Calculated properties

At the PET-OMAD-S (machine-learned potential) level, rhombohedral Ta3CP2 [R32] shows a mean atomic volume of 14 Å^3/atom.

At the PBE+rVV10L level, a (101)-oriented surface of tetragonal Ni2B (dinickel boride) [I4/mcm] (film thickness 8.0 Å) shows a D(E) averaged from about 0.2 eV below to about 0.2 eV above E_F of 0.618 states/eV per atom.

According to PBE+D3(BJ), a freestanding sheet of hexagonal NbSSe [P63mc] (1-layer) has a D(E) averaged from about 0.2 eV below to about 0.2 eV above E_F of 0.904 states/eV per atom.

According to r²SCAN, a neutral vacancy on the Sb sublattice (V_Sb) in triclinic Ga6P3Sb2As [P1] (48-atom simulation cell) has a calculated largest energy gap near the Fermi level of 0.748 eV and a calculated E_LUMO − E_HOMO of 0.000 eV.

According to PBE+D4, a neutral H interstitial in NaH6TeO6F [R3] (30-atom cell, from the pure elements) (remark: doubtful: it includes the strain energy of another functional's geometry) has a formation enthalpy of -0.6 eV.

At the SCAN level, cubic Cr3Ga [Pm-3n] shows a D(E) averaged from about 0.4 eV below to about 0.4 eV above E_F of 0.616 states/eV per atom.

At the r²SCAN level, hexagonal Nb5VN6 [P-6] shows a mean atomic volume of 11 Å^3/atom.

At the LDA level, tetragonal CeO2 (cerium dioxide) [I41/amd] shows a mean atomic volume of 17 Å^3/atom. Experiment gives CeO2 (Fm-3m) a volume of 13.19 Å³/atom (295 K, diffraction).

At the LDA level, Cs2Cd2I5Br [I4/mmm] shows a Debye temperature from elastic constants of 150.9 K.

According to r²SCAN, the (001) surface of TiAl2 [I41/amd] (6.0 Å film) has a vacuum work function of 4.3 eV.

At the PBE+D3 level, a (100)-oriented surface of tetragonal In2GaNSb2 [I-4m2] (film thickness 6.1 Å) (remark: doubtful: it includes the strain energy of another functional's geometry) shows a surface energy per unit area of 0.6 J/m².

According to PBEsol, monoclinic MgCd5O6 [C2] has a mean atomic volume of 15 Å^3/atom.